formula	symmetry	system	experiment	theory	result
SbNbS₄	Cmmm	-	-	SevenNet-0 (machine-learned potential)	lowest zone-center optical phonon frequency (negative if imaginary) -81.27 cm^-1
beta-quartz silica	-	+3% biaxial strain in the (11-20) plane	unstrained SiO2 (P6222): volume = 13.23 Å³/atom (diffraction)	PET-OMat-S (machine-learned potential)	cell volume per atom 14 A^3/atom